SnC2O6 (No. 21) (external pressure of 2.5 GPa) was studied in DFT (PBE), where its average volume per atom equals 10.4 Å^3/atom. Within DFT (PBE), Nb4CN3 (No. 25) is found to have a maximum first-shell bond length around niobium of 2.263 Å. Within DFT (PBE), ordered RuCl1.5Br1.5 (No. 38) is found to have a near-Fermi-level density of states (DOS, window half-width ≈ 0.2 eV) of 0.774 states/eV per atom. Mn2FeNi3 (No. 47) (under uniaxial strain of -3% in the [100] direction) was studied in DFT (r2SCAN), where its calculated bandgap equals 0.00 eV. GeSb (Pm-3m) was studied in DFT (PBEsol), where its formation energy per atom equals 0.24 eV/atom. TiMoS2Se2 (No. 156) (under uniaxial strain of -1.5% in the [1-100] direction) was studied in GFN1-xTB (tight binding) (remark: doubtful: it relaxed to a cell whose proportions differ from the given one's by over 8%), where its total energy per atom referenced to zero strain equals 1.372 meV/atom and its uniaxial tensile stress (negative in compression) equals -1.652 GPa. InScO3 (No. 156) was studied in DFT (PBE), where its calculated density equals 5.647 g/cm3, its average nearest-neighbor distance equals 2.136 Å, its lattice constant a equals 3.404 Å, its length of lattice vector c equals 6.088 Å and its ⟨dNN⟩ (In site, 7-fold coordination) equals 2.334 Å. ordered Sn0.75Si0.25O2 (No. 71) (biaxial ε∥ = +2.25%, (001) plane) was studied in DFT (PBE), where its calculated min. direct gap equals 1.071 eV. rock-salt zirconium(III) nitride (external pressure of 2.5 GPa) was studied in DFT (PBEsol), where its average volume per atom equals 11.7 Å^3/atom. As measured, ZrN (Fm-3m) at ambient pressure has a volume of 11.99 Å³/atom (diffraction). Within DFT (r2SCAN), Ru7Rh (Amm2) (+3.6% shear strain between [001] and [100]) is found to have an average nearest-neighbor distance of 2.631 Å, a minimum first-shell coordination distance d_min of Rh of 2.659 Å and a maximum first-shell bond length around rhodium of 2.766 Å. Within DFT (PBE), tetragonal lead titanium oxide (external pressure of 4 GPa) is found to have a hole effective mass (harmonic mean over directions) of 0.487 mₑ. Within PBE+D3(BJ), ordered VSnS3.5Se0.5 (No. 156) (under uniaxial strain of -1% in the [11-20] direction) is found to have a lattice constant a of 3.494 Å, a length of lattice vector c of 22.68 Å, a calculated density of 4.479 g/cm3, an average nearest-neighbor distance of 2.473 Å, a minimum first-shell coordination distance d_min of Sn of 2.531 Å and a maximum first-shell bond length around tin of 2.541 Å. Within DFT (PBEsol), MgSb2TiS6 (No. 146) is found to have an average volume per atom of 21.5 Å^3/atom. Within DFT (PBE), ordered Rb0.5Na0.5HO (No. 6) (remark: doubtful) is found to have a maximum first-shell bond length around rubidium of 3.551 Å. ordered BaZr0.5Ti0.5O3 (No. 225) (biaxially strained by +1.5% in the (001) plane, cell otherwise fixed) was studied in PET-OMat-S (machine-learned potential), where its total energy per atom referenced to zero strain equals 6.982 meV/atom and its average of the two in-plane principal stresses (tension taken as positive) equals 5.088 GPa. Within DFT (LDA), Li4PCl (No. 166) (biaxially strained by +2% in the (0001) plane, cell otherwise fixed) is found to have a CBM effective mass of 0.30 mₑ. Within hybrid DFT (HSE06), TlKMnF4 (No. 107) is found to have a magnetic moment per atom of 0.71 μB per atom. Within MACE-MPA-0 (machine-learned potential), ordered Ga0.5Al0.5As0.5Sb0.5 (No. 160) is found to have a C44 of 23.35 GPa. CrFeB8 (No. 12) was studied in DFT (r2SCAN) (remark: doubtful: it includes the strain energy of another functional's geometry), where its formation energy per atom equals -0.16 eV/atom. Within DFT (PBE), Li2PbNP (No. 123) (remark: without LO-TO splitting) is found to have a top zone-centre optical mode of 583 cm^-1. Li2ZrF6 (P-31m) was studied in DFT (PBEsol) (remark: doubtful), where its CBM effective mass equals 4.41 mₑ. Within DFT (PBEsol), K2MoO4 (Fd-3m) is found to have a static relative permittivity of 6.4. When K2MoO4 (C2/m) is measured, the static permittivity is 6.37 (at room temperature, by microwave dielectric resonance, on a polycrystal). Within r2SCAN+D3(BJ), Ga2CS (No. 160) (+2% [0001] uniaxial strain, lateral dimensions fixed) is found to have a total energy per atom referenced to zero strain of 2.819 meV/atom and a uniaxial tensile stress (negative in compression) of 2.729 GPa. AuMn2TiO4 (No. 47) was studied in DFT (LDA), where its formation energy per atom equals -1.49 eV/atom. Within DFT (PBEsol), In2AlGaO6 (Cm) (-4.5% biaxial strain in the (100) plane) is found to have a calculated min. direct gap of 2.283 eV. Within SevenNet-0 (machine-learned potential), ordered Cu3Sn0.5Ge0.5 (No. 25) (under uniaxial strain of +3% in the [001] direction) is found to have an average volume per atom of 13.7 Å^3/atom. Within HSE06@PBE, Y2GeSiO7 (Cm) (+1.5% biaxial strain in the (010) plane) is found to have a calculated bandgap of 6.03 eV. Within DFT (PBE), CoNi3Ge2Si2 (No. 6) (biaxial ε∥ = +0.8%, (010) plane) is found to have a lattice constant a of 5.409 Å, a lattice constant b of 3.242 Å, a length of lattice vector c of 5.870 Å, a calculated density of 7.040 g/cm3, an average nearest-neighbor distance of 2.319 Å and a minimum first-shell coordination distance d_min of Si of 2.273 Å. Within r2SCAN+rVV10, K2PbSnI6 (No. 123) is found to have a formation energy per atom of -1.18 eV/atom. Cd2AsBr (No. 166) was studied in DFT (LDA), where its formation energy per atom equals -0.38 eV/atom. Tl2SrPbI6 (No. 12) was studied in PET-MAD-S 1.6 (machine-learned potential), where its average volume per atom equals 43.0 Å^3/atom. ordered TiGa0.5Al0.5 (No. 65) (under uniaxial strain of -0.75% in the [010] direction) was studied in PET-OMat-S (machine-learned potential), where its lowest ω_opt(Γ) (< 0 if imaginary) equals 121.7 cm^-1.